First-principles data

formula  space group  method  bulk modulus B [GPa]  experiment
Ag3Zn4F12  Im-3  r2SCAN meta-GGA  101  -
GdBi23Se30S6  Cm  r2SCAN+rVV10  29  -
Cs$_2$Hf$_6$P$_3$Te$_6$  #162  r2SCAN+rVV10  49  -
Sc3Ni7B2  P63/mmc  r2SCAN meta-GGA  172  -
BaHf$_{12}$S$_8$  #11  r2SCAN meta-GGA  104  -
Ce6SiO12  R-3  DFT (PBEsol)  156  -
ZrSnO$_3$  #148  r2SCAN meta-GGA  30  -
Cd$_4$ZnBe$_3$S$_8$  #5  r2SCAN+rVV10  76  -
ZrZn$_3$  #221  r2SCAN meta-GGA  106  -
Mn$_2$Fe$_6$GeAs$_7$  #6  r2SCAN meta-GGA  82  -
LaPd3Au2  P6/mmm  r2SCAN meta-GGA  134  -
Tl$_2$BaSiS$_4$  #14  r2SCAN+rVV10  27  -
HfMoO$_5$  #62  r2SCAN meta-GGA  36  -
Hf$_6$N$_2$Po  #20  r2SCAN meta-GGA  139  -
TiSnMoO$_7$  #14  r2SCAN+rVV10  100  -
Gd(OH)Se  #11  r2SCAN meta-GGA  64  -
NiFeTh3N5  C2/m  r2SCAN+rVV10  204  -
Li$_3$Cd$_{28}$VSe$_{32}$  #215  r2SCAN+rVV10  47  -
HgIn$_{14}$Se$_{14}$  #146  DFT (PBEsol)  13  -
VSb$_2$I$_2$  #164  r2SCAN+rVV10  20  -
Na$_2$HfGeO$_5$  #129  r2SCAN+rVV10  91  -
Cs$_2$CaF$_4$  #139  r2SCAN meta-GGA  38  -
In$_2$O$_3$  #148  r2SCAN meta-GGA  166  In2O3 (Ia-3): bulk modulus = 184 GPa (powder, synchrotron XRD in diamond anvil cell at room temperature)
K$_3$ScF$_6$  #206  r2SCAN meta-GGA  35  -